Computed values

MGGAC run on tetragonal Pb3Hf2O7 (space group I4/mmm) finished: hole mass (harmonic mean over directions) = 0.539 m_e
DD-RSH-CAM run on tetragonal Y2VAsO8 (space group I-4m2) finished: computed band gap = 6.97 eV
HSE run on MgBe2SeS2 (space group Cc), -1.2% uniaxial strain along [001] finished: lattice constant a = 6.309 Å, lattice constant b = 11.26 Å, lattice constant c = 6.264 Å, density = 2.908 g/cm³, mean distance to the nearest neighbour = 2.170 Å, shortest distance from Mg to its first shell of neighbours = 2.401 Å
PBEsol+D3(BJ) run on RbKAuP (space group P21/m) finished: mean electron effective mass = 0.23 electron masses
GGA-PBEsol run on CaZn2P2 (space group P-3m1), +1.5% uniaxial strain along [11-20] finished: volume = 18.6 Å³ per atom [experiment: unstrained CaZn2P2 (P-3m1): volume 19.31 Å³/atom (diffraction)]
HSE run on orthorhombic Ta4Cu (space group Fmmm) finished: volume = 17.0 Å³ per atom
GFN1-xTB (tight binding) run on GeSi9C2 (space group Pmm2), +2.4% uniaxial strain along [100] finished: energy relative to the unstrained cell = 5.022 meV/atom, uniaxial stress, positive in tension = 3.719 GPa
r²SCAN run on rhombohedral K2RbBiF6 (space group R3) finished: volume = 20.7 Å³ per atom
r²SCAN run on tetragonal BaCuSn3 (space group I4mm), +1% biaxial (100) strain at constant perpendicular cell length (remark: without LO-TO splitting) finished: highest zone-center phonon frequency = 157 cm⁻¹
PET-MAD-S 1.6 (machine-learned potential) run on PbGe7 (space group P3m1) finished: formation energy = 0.11 eV per atom
GGA-PBEsol run on LiIO3 (space group P63), +1.6% biaxial strain in the (0001) plane, other dimensions held finished: computed band gap = 3.48 eV [experiment: unstrained LiIO3 (P63): band gap 4.37 eV (298 K)]
TASK run on Ni2SiO4 spinel, +1.5% equibiaxial strain in (111) finished: largest spin moment on one atom = 1.689 μB [experiment: unstrained Ni2SiO4 (Pnma): ordered moment 2.08 μB (for Ni, 2 K, neutron powder diffraction)]
r²SCAN run on trigonal Hf6CNO (space group P312) finished: lowest optical phonon at the zone centre (negative if imaginary) = 95.12 cm⁻¹
HSE run on C15 NbCr2 (space group Fd-3m), [001] axis strained by +1.6%, remaining dimensions unchanged (remark: without LO-TO splitting) finished: highest zone-center phonon frequency = 404 cm⁻¹
r²SCAN run on orthorhombic CdZrO3 (space group Pnma) finished: computed smallest direct gap = 3.220 eV
HSEsol run on rhombohedral La6MoO12 (space group R-3), +1.5% equibiaxial strain in (10-10) finished: computed band gap = 3.73 eV
GGA-PBEsol run on trigonal HfV4Se10 (space group P-3m1) finished: density of states within about 0.4 eV of the Fermi level = 0.648 states/eV per atom, spin polarisation near the Fermi level = 58.07 %, largest spin moment on one atom = 1.409 μB
HISS run on tetragonal CaNb2Ir2 (space group I4/mmm) finished: lowest optical phonon at the zone centre (negative if imaginary) = 126.7 cm⁻¹
GGA-PBEsol run on Hf3Zr (space group Cmmm) finished: formation energy = 0.06 eV per atom
r²SCAN run on tetragonal Hf2Nb2Ga (space group I4/mmm) finished: resistivity at 300 K = 33.1 μΩ cm
HLE16 run on In2AsPSe6Te2 (space group P1) finished: hole mass (harmonic mean over directions) = 0.384 m_e
LDA run on cubic Co2Si (space group Fm-3m) finished: volume = 11.5 Å³ per atom [experiment: Co2Si (Pnma): volume 10.89 Å³/atom (diffraction)]
PET-OMAD-S (machine-learned potential) run on monoclinic Mg5AsP7 (space group Cm) finished: volume = 18.4 Å³ per atom
GGA-PBEsol run on orthorhombic Ta2Nb2AsN3 (space group Pmm2) finished: lowest optical phonon at the zone centre (negative if imaginary) = 80.80 cm⁻¹